Calculated properties

DFT-LDA predicts that Pt$_\text{Li}$ (site 1 of 2) in Li$_{2}$NbOsO$_{6}$ (R3) (1 in 8) has a lattice parameter a of 5.093 Å, a unit-cell edge length c of 13.56 Å, a mean dopant-site bond length (CN = 3) of 2.024 Å and an atomic volume change ΔΩ/Ω$_{0}$ of 1.818 %. r2SCAN meta-GGA gives ordered Mg$_{0.5}$Cd$_{0.5}$Se (R3m) a lattice parameter a of 4.274 Å, a unit-cell edge length c of 20.89 Å, a density of 4.441 g/cc, an average nearest-neighbor distance ⟨d$_{NN}$⟩ of 2.596 Å and a minimum nearest-neighbour distance of 2.574 Å. DFT (PBE) gives Ge substituting for As in Sr2AsH (P4/mmm) (under -1% of biaxial strain in the (001) plane (on the ordered crystal's own axes), 1 in 8) a lattice parameter a of 5.045 Å, a unit-cell edge length c of 4.093 Å, a mean dopant-site bond length (CN = 8) of 3.250 Å and an atomic volume change ΔΩ/Ω$_{0}$ of -0.825 %. r2SCAN meta-GGA predicts that B$_\text{C}$ in Ti$_{3}$AlC (R-3m) (1 in 7) has a lattice parameter a of 5.911 Å, a unit-cell edge length c of 7.236 Å, a mean dopant-site bond length (CN = 6) of 2.123 Å and an atomic volume change ΔΩ/Ω$_{0}$ of 0.880 %. DFT (PBEsol) gives Lu$_\text{Sr}$ in SrAgSF (P4/nmm) (1 in 8) a lattice parameter a of 4.002 Å, a unit-cell edge length c of 8.948 Å, a mean dopant-site bond length (CN = 4) of 2.234 Å and an atomic volume change ΔΩ/Ω$_{0}$ of -1.451 %. PBE+D3(BJ) predicts that Te$_\text{I}$ in antimony selenoiodide (Pnma) (25% Te) has a lattice parameter a of 8.630 Å, a cell length b of 4.009 Å, a unit-cell edge length c of 10.42 Å, a mean dopant-site bond length (CN = 2) of 2.952 Å and an atomic volume change ΔΩ/Ω$_{0}$ of -2.189 %. DFT (PBE) gives Ni$_{4}$InSb (P-6m2) a lattice parameter a of 4.300 Å and a unit-cell edge length c of 5.281 Å. Experimentally, Ge (P43212) has a = 5.93, c = 6.98 Å (γ-Ge, tetragonal, decompressed from β-Ge) and a density of 5880 kg/m³ (γ, tP12, metastable, decompressed from high pressure). DFT (PBE) gives germanium (P4$_{3}$2$_{1}$2) a lattice parameter a of 6.016 Å, a unit-cell edge length c of 7.162 Å, a density of 5.583 g/cc, an average nearest-neighbor distance ⟨d$_{NN}$⟩ of 2.520 Å and a minimum pair distance r$_{min}$ (H atoms omitted) of 2.520 Å. PBE+D3(BJ) gives TaMo3S8 (P-6m2) a lattice parameter a of 3.191 Å and a unit-cell edge length c of 24.01 Å. DFT (PBEsol) gives Si$_\text{As}$ in wurtzite aluminum arsenide (P6$_{3}$mc) (1 in 24) a lattice parameter a of 4.004 Å, a unit-cell edge length c of 6.585 Å, a mean dopant-site bond length (CN = 4) of 2.418 Å and an atomic volume change ΔΩ/Ω$_{0}$ of 0.106 %. DFT (PBEsol) predicts that HfTeH$_{2}$ (P4/mmm) has a lattice parameter a of 3.871 Å, a unit-cell edge length c of 5.424 Å, a density of 6.295 g/cc, an average nearest-neighbor distance ⟨d$_{NN}$⟩ of 2.130 Å and an average distance d$_{avg}$ from H to the 2 nearest atoms of 1.935 Å. r2SCAN meta-GGA predicts that Ni substituting for Pt in PtCuAl2 (P4mm) (1 in 8) has a lattice parameter a of 2.796 Å, a unit-cell edge length c of 7.216 Å, a mean dopant-site bond length (CN = 12) of 2.650 Å and an atomic volume change ΔΩ/Ω$_{0}$ of -1.132 %. In the lab, LiSrSbS3 (P21/c) shows a = 5.93, b = 12.326, c = 7.941 Å (single crystal, 296 K, single-crystal X-ray diffraction, on the paper's own axes). DFT (PBE) predicts that LiSrSbS3 (P21/c) has a lattice parameter a of 6.004 Å, a cell length b of 12.37 Å, a unit-cell edge length c of 8.083 Å and an angle β between the conventional lattice vectors a and c of 91.03 °. DFT (PBE) predicts that Mg$_\text{In}$ (site 3 of 4) in ordered In$_{0.8}$Ga$_{0.2}$As$_{0.4}$Sb$_{0.6}$ (Cm) (1 in 12) has a lattice parameter a of 7.775 Å, a cell length b of 4.491 Å, a unit-cell edge length c of 18.67 Å, a mean dopant-site bond length (CN = 4) of 2.715 Å and an atomic volume change ΔΩ/Ω$_{0}$ of -1.005 %. DFT (PBEsol) gives Ge$_{5}$Si$_{2}$C$_{5}$ (Pm) a lattice parameter a of 5.887 Å, a cell length b of 3.273 Å and a unit-cell edge length c of 8.183 Å. PBE+D3(BJ) gives WSSe (P3m1) a lattice parameter a of 3.216 Å, a unit-cell edge length c of 24.92 Å, a density of 8.777 g/cc, an average nearest-neighbor distance ⟨d$_{NN}$⟩ of 2.452 Å and an average spacing between neighboring layers of 6.229 Å. DFT (PBEsol) gives Ta$_{2}$NbSi$_{6}$ (C222) a lattice parameter a of 4.765 Å, a cell length b of 8.256 Å, a unit-cell edge length c of 6.560 Å, a density of 8.021 g/cc, an average nearest-neighbor distance ⟨d$_{NN}$⟩ of 2.566 Å and a minimum nearest-neighbour distance of 2.550 Å. DFT (PBE) predicts that a sheet of SnBiSbTe4 has a lattice parameter a of 4.401 Å and a z$_{max}$ − z$_{min}$ of the atomic positions of 11.21 Å. Experimentally, TiCo (Pm-3m) has a = 2.991 Å (bcc, X-ray diffraction). DFT (PBEsol) predicts that TiCo (Pm-3m) has a lattice parameter a of 2.935 Å, a density of 7.014 g/cc, an average nearest-neighbor distance ⟨d$_{NN}$⟩ of 2.542 Å and an average distance d$_{avg}$ from Co to the 8 nearest atoms of 2.542 Å. DFT (PBE) gives Ta$_\text{Ti}$ in TiCoPt$_{2}$Al$_{2}$ (Amm2) (1 in 6) a lattice parameter a of 3.974 Å, a cell length b of 3.884 Å, a unit-cell edge length c of 11.17 Å, a mean dopant-site bond length (CN = 12) of 2.788 Å and an atomic volume change ΔΩ/Ω$_{0}$ of 0.541 %. DFT (PBEsol) gives IrNi$_{2}$Cu$_{2}$Al$_{5}$ (Cm) a lattice parameter a of 11.78 Å, a cell length b of 4.054 Å, a unit-cell edge length c of 6.805 Å, a density of 6.990 g/cc, an average nearest-neighbor distance ⟨d$_{NN}$⟩ of 2.444 Å and an angle β between the conventional lattice vectors a and c of 123.3 °. DFT (PBEsol) predicts that Ga$_\text{Ge}$ in ordered Hf$_{0.5}$Ti$_{0.5}$Si$_{0.5}$Ge$_{0.5}$ (Pmmm) (12.5% Ga) has a lattice parameter a of 3.746 Å, a cell length b of 3.818 Å, a unit-cell edge length c of 4.552 Å, a mean dopant-site bond length (CN = 12) of 2.817 Å and an atomic volume change ΔΩ/Ω$_{0}$ of -0.115 %. DFT (PBEsol) gives As substituting for S in Na3AuS2 (R-3c) (12.5% As) a lattice parameter a of 7.653 Å, a unit-cell edge length c of 16.63 Å, an average nearest-neighbor distance at the doped site of 2.365 Å and an atomic volume change ΔΩ/Ω$_{0}$ of 1.900 %. r²SCAN+D3(BJ) predicts that N substituting for O in α-SnO (P4/nmm) (25% N) has a lattice parameter a of 3.782 Å, a unit-cell edge length c of 4.666 Å, a mean dopant-site bond length (CN = 4) of 2.149 Å and an atomic volume change ΔΩ/Ω$_{0}$ of -3.203 %. DFT (PBEsol) predicts that face-centered cubic hafnium has a lattice parameter a of 4.415 Å. DFT (PBE) gives Ga$_\text{Zn}$ (6-fold site) in ordered ZnSn$_{0.5}$Si$_{0.5}$O$_{3}$ (R3) (1 in 8) a lattice parameter a of 5.164 Å, a unit-cell edge length c of 13.95 Å, a mean dopant-site bond length (CN = 6) of 2.085 Å and an atomic volume change ΔΩ/Ω$_{0}$ of 1.109 %. PBE+D3(BJ) predicts that Sc$_\text{Mo}$ (site 2 of 3) in ordered W$_{0.25}$Mo$_{0.75}$S$_{2}$ (Pmm2) (1 in 6) has a lattice parameter a of 3.200 Å, a cell length b of 11.95 Å, a unit-cell edge length c of 5.543 Å, a mean dopant-site bond length (CN = 6) of 2.479 Å and an atomic volume change ΔΩ/Ω$_{0}$ of 2.087 %. DFT-LDA gives TiTaCo$_{6}$ (P4/mmm) a lattice parameter a of 3.530 Å and a unit-cell edge length c of 7.034 Å. r2SCAN meta-GGA predicts that Hg$_{3}$STe$_{2}$ (P3m1) has a lattice parameter a of 4.505 Å, a unit-cell edge length c of 11.04 Å, a density of 7.606 g/cc, an average nearest-neighbor distance ⟨d$_{NN}$⟩ of 2.707 Å and an average distance d$_{avg}$ from Hg to the 4 nearest atoms of 2.764 Å. rev-vdW-DF2 gives Sn$_\text{Pb}$ in alpha-lead(II) oxide (1 in 16) a lattice parameter a of 4.019 Å, a mean dopant-site bond length (CN = 4) of 2.216 Å and an atomic volume change ΔΩ/Ω$_{0}$ of -0.841 %. When SnS2 (P-3m1) is measured, a = 3.64 Å (hP3) and the density is 4.5 g/cm³ (288 to 298 K). PBE+D3(BJ) gives 2H-tin disulfide (P-3m1) a lattice parameter a of 3.667 Å, a unit-cell edge length c of 5.800 Å, a density of 4.494 g/cc, an average nearest-neighbor distance ⟨d$_{NN}$⟩ of 2.582 Å and an average spacing between neighboring layers of 5.800 Å. Experimentally, CuInO2 (R-3m) has a = 3.292, c = 17.388 Å (delafossite). DFT (PBEsol) predicts that 3R-copper indium oxide has a lattice parameter a of 3.299 Å, a unit-cell edge length c of 17.37 Å, a density of 6.399 g/cc, an average nearest-neighbor distance ⟨d$_{NN}$⟩ of 1.922 Å and a minimum nearest-neighbour distance of 1.837 Å.